First-principles data

r²SCAN gives hexagonal diamond Si (P63/mmc) (+1.2% biaxial strain in the (0001) plane) (remark: without LO-TO splitting) an ω_max(Γ) of 508 1/cm. As measured, unstrained Si (4-layer polytype, P63/mmc) has a highest zone-centre phonon of 516 cm⁻¹ (powder, Raman at room temperature).
PET-MAD-S 1.6 (machine-learned potential) gives GaAlAsSb (P3m1) (-0.5% biaxial strain in the (0001) plane) (remark: without LO-TO splitting) an ω_max(Γ) of 358 1/cm.
PET-OMat-S (machine-learned potential) predicts that HfZrO4 (P-4m2) (at 4 GPa) (remark: without LO-TO splitting) has an ω_max(Γ) of 653 1/cm.
optB88-vdW predicts that Sn2PF (Pmn21) (remark: doubtful; without LO-TO splitting) has an ω_max(Γ) of 313 1/cm.